{"formula": "pyrite-type SiAs2", "sg": "Pa-3", "xc": "MS2", "lattice parameter along the a axis [Å]": 5.969, "measured": "a = 6.023 Å (diffraction)"}
{"formula": "rubidium graphite", "sg": "No. 70", "xc": "B3LYP", "lattice parameter along the a axis [Å]": 4.955, "b [Å]": 8.578, "c-axis length [Å]": 23.330, "measured": "a = 4.95, c = 22.78 Å (on the paper's own axes)"}
{"formula": "barium gadolinium niobate double perovskite", "sg": "No. 87", "xc": "PBE+D3", "lattice parameter along the a axis [Å]": 5.977, "c-axis length [Å]": 8.569, "measured": "a = 5.994, c = 8.511 Å (tetragonal)"}
{"formula": "CsCl-type ScRh", "xc": "B3LYP", "lattice parameter along the a axis [Å]": 3.239, "measured": "a = 3.206 Å (CsCl type)"}
{"formula": "Mo5Ge3", "sg": "No. 193", "xc": "r2SCAN+D4", "lattice parameter along the a axis [Å]": 7.398, "c-axis length [Å]": 5.099}
{"formula": "Zn2MoO4(SeO3)", "sg": "P21", "xc": "GGA-PBE", "lattice parameter along the a axis [Å]": 5.186, "b [Å]": 8.709, "c-axis length [Å]": 7.412, "interaxial angle β [°]": 99.00}
{"formula": "NbAu2", "sg": "No. 191", "xc": "optB86b-vdW", "lattice parameter along the a axis [Å]": 4.655, "c-axis length [Å]": 2.745, "measured": "a = 4.63, c = 2.73 Å (diffraction)"}
{"formula": "B2 ScRu", "sg": "No. 221", "xc": "r2SCANh", "lattice parameter along the a axis [Å]": 3.187, "measured": "a = 3.203 Å (CsCl type)"}
{"formula": "cubic tin(II) telluride", "xc": "LAK", "lattice parameter along the a axis [Å]": 6.537, "measured": "a = 6.298 Å (cubic)"}
{"formula": "Pd(IO3)2", "sg": "Pbca", "xc": "GGA-PBE", "lattice parameter along the a axis [Å]": 6.536, "b [Å]": 6.661, "c-axis length [Å]": 14.494, "measured": "a = 5.839, b = 6.037, c = 15.071 Å (293 K, diffraction, on the paper's own axes)"}
{"formula": "BiNbO4", "sg": "Pnna", "xc": "BLYP", "lattice parameter along the a axis [Å]": 5.899, "b [Å]": 11.973, "c-axis length [Å]": 5.148, "measured": "a = 5.683, b = 11.717, c = 4.985 Å (diffraction, on the paper's own axes)"}
{"formula": "half-Heusler zirconium nickel tin", "xc": "revPBE", "lattice parameter along the a axis [Å]": 6.183, "measured": "a = 6.113 Å (MgAgAs type, X-ray powder diffraction)"}
{"formula": "Ba2ZrS4", "sg": "I4/mmm", "xc": "GGA-PBE", "lattice parameter along the a axis [Å]": 4.994, "c-axis length [Å]": 15.804, "measured": "a = 4.854, c = 15.911 Å (single crystal, 100 K, single-crystal X-ray diffraction)"}
{"formula": "neodymium orthoferrite (NdFeO3)", "xc": "PBE0", "lattice parameter along the a axis [Å]": 5.613, "b [Å]": 7.762, "c-axis length [Å]": 5.439, "measured": "a = 5.578, b = 7.764, c = 5.455 Å (295 K, powder XRD, on the paper's own axes)"}
{"formula": "copper diphosphide", "sg": "No. 14", "xc": "revPBE+D3", "lattice parameter along the a axis [Å]": 5.722, "b [Å]": 4.703, "c-axis length [Å]": 7.334, "interaxial angle β [°]": 113.48, "measured": "a = 5.8, b = 4.806, c = 7.526 Å (X-ray diffraction, on the paper's own axes)"}
{"formula": "Nd10OSe14", "sg": "No. 142", "xc": "r2SCAN0", "lattice parameter along the a axis [Å]": 15.689, "c-axis length [Å]": 20.759, "measured": "a = 15.598, c = 20.629 Å (293 K, diffraction)"}
{"formula": "BeBr2", "sg": "Ibam", "xc": "HSEsol", "lattice parameter along the a axis [Å]": 5.927, "b [Å]": 10.986, "c-axis length [Å]": 5.519, "measured": "a = 5.569, b = 10.405, c = 5.543 Å (diffraction, on the paper's own axes)"}
{"formula": "rhombohedral antimony(III) telluride", "sg": "No. 166", "xc": "GGA-PBEsol", "lattice parameter along the a axis [Å]": 4.269, "c-axis length [Å]": 29.930, "measured": "a = 4.264, c = 30.458 Å (tetradymite, 298 K)"}
{"formula": "cubic silver(I) tungstate", "xc": "r²SCAN", "lattice parameter along the a axis [Å]": 9.345, "measured": "a = 9.335 Å (powder X-ray diffraction)"}
{"formula": "B2 ScAg", "sg": "Pm-3m", "xc": "PBE0", "lattice parameter along the a axis [Å]": 3.431, "measured": "a = 3.412 Å (diffraction)"}
{"formula": "B2 cesium iodide", "xc": "HSE", "lattice parameter along the a axis [Å]": 4.648, "measured": "a = 4.571 Å (CsCl type)"}
{"formula": "NaCl-type thorium mononitride", "xc": "r2SCAN+D4", "lattice parameter along the a axis [Å]": 5.157, "measured": "a = 5.167 Å (X-ray diffraction)"}
{"formula": "Ba2Cu3O4Cl2", "sg": "No. 139", "xc": "HSEsol", "lattice parameter along the a axis [Å]": 5.455, "c-axis length [Å]": 13.849, "measured": "a = 5.517, c = 13.808 Å (diffraction)"}
{"formula": "UB2", "sg": "P6/mmm", "xc": "RPBE", "lattice parameter along the a axis [Å]": 3.105, "c-axis length [Å]": 4.032, "measured": "a = 3.136, c = 3.988 Å (AlB2 type)"}